| Formula | Symmetry | System | Theory | Remark | Result | lab value |
|---|---|---|---|---|---|---|
| GeBiSb3Te7 | No. 156 | -3.6% biaxial strain in the (0001) plane, other dimensions held | GGA-PBE | - | calculated bandgap 0.0 eV | - |
| BC2As | No. 25 | - | LDA | - | near-Fermi-level density of states (DOS, window half-width ≈ 0.2 eV) 0.017 states/eV per atom | - |
| orthorhombic silicon diselenide | - | -0.5% biaxial strain in the (100) plane | r2SCAN+rVV10 | - | hole eff. mass (directional harmonic avg.) 1.281 m₀ | - |
| ZrPt7Si5Ge3 | No. 6 | - | GGA-PBEsol | - | calculated bandgap 0.0 eV | - |
| Co2In | No. 194 | at 16 GPa | GGA-PBEsol | - | magnetic moment per atom 0.7 μ_B/atom | - |
| Mo7Ag | No. 12 | +2% biaxial strain in the (001) plane | PET-OMat-S (machine-learned potential) | - | V/N 16 Å³ per atom | - |
| Pr2NiTiO6 | Fm-3m | - | GGA-PBEsol | - | calculated bandgap 0.0 eV | - |
| rutile TiO2 | P42/mnm | +1.5% shear strain between [100] and [001] | B3LYP | - | calculated direct gap Eg,dir 3.654 eV | unstrained TiO2 (rutile, P42/mnm): smallest direct gap 3.2 eV |
| InPbI3 | No. 63 | - | GGA-PBEsol | - | electron effective mass 0.32 m₀ | - |
| chalcostibite-type copper antimony diselenide | - | -3% biaxial strain in the (010) plane | PW91 | - | calculated bandgap 0.3 eV | unstrained CuSbSe2 (Pnma): band gap 1.04 eV (powder, diffuse reflectance) |
| TlGaTe2 | R-3m | - | revPBE+D3 | - | calculated bandgap 0.0 eV | TlGaTe2 (I4/mcm): band gap 0.84 eV (thermal gap from electrical transport) |
| IrCuNiAl3 | No. 99 | - | PET-OMat-S (machine-learned potential) | - | C44 106.5 GPa; νH 0.294; isotropic aggregate VP 5.581 km/s; shear sound speed (polycrystalline) 3.014 km/s; elastic-constant Debye temperature TD 425.9 K | - |
| Sn2SSe3 | - | sheet | LDA | - | hole eff. mass (directional harmonic avg.) 0.364 m₀ | - |
| 2H-molybdenum ditelluride | No. 194 | +1.5% biaxial strain in the (0001) plane | optB88-vdW | - | calculated direct gap Eg,dir 0.821 eV | unstrained MoTe2 (P63/mmc): smallest direct gap 1.03 eV (room-temperature photoluminescence) |
| Cs2SnPbCl3Br3 | No. 6 | - | PBE+D3(BJ) | - | hole eff. mass (directional harmonic avg.) 0.183 m₀ | - |
| In2AlN2Sb | No. 156 | - | GGA-PBE | doubtful | near-Fermi-level density of states (DOS, window half-width ≈ 0.2 eV) 0.235 states/eV per atom | - |
| ScYN2 | No. 123 | - | r²SCAN | - | C13 95.13 GPa; C33 372.2 GPa; C44 148.6 GPa | - |
| zinc indium sulfide | No. 82 | - | PBE+D3 | - | lowest optical phonon frequency at Γ (imaginary shown as negative) 83.67 cm-1 | - |
| Sn2PbSi | R3m | -2% uniaxial strain along [0001] | GGA-PBEsol | - | calculated bandgap 0.0 eV | - |
| IrCo7 | No. 69 | - | r²SCAN | - | magnetic moment per atom 1.7 μ_B/atom | - |
| NbMo2ReS8 | No. 156 | -3% biaxial strain in the (0001) plane | r2SCAN+rVV10 | - | near-Fermi-level density of states (DOS, window half-width ≈ 0.4 eV) 0.334 states/eV per atom; spin polarisation of the electronic states near the Fermi level 25.23 % | - |
| beta-copper(I) tetraiodomercurate(II) | - | +2.4% uniaxial strain along [110] | GGA-PBE | - | lattice parameter along the a axis 6.236 Å; cell parameter along the c axis 12.74 Å; volumetric mass density 5.603 g/cm³; mean nearest-neighbour distance 2.678 Å; shortest Cu nearest-neighbour distance 2.638 Å; first-shell Cu bond distance (max.) 2.651 Å | unstrained Cu2HgI4 (I-42m): a = 6.07, c = 12.15 Å (powder); unstrained Cu2HgI4 (tetragonal (red), I-42m): density 6.116 g/cm³ |
| GeSi2N4 | No. 6 | +2.4% biaxial strain in the (100) plane | GGA-PBE | - | first-shell N bond distance (max.) 1.869 Å; out-of-plane strain normal to (100) -1.800 % | - |
| InGaPSb | No. 25 | - | MACE-MPA-0 (machine-learned potential) | - | bulk modulus B 53 GPa | - |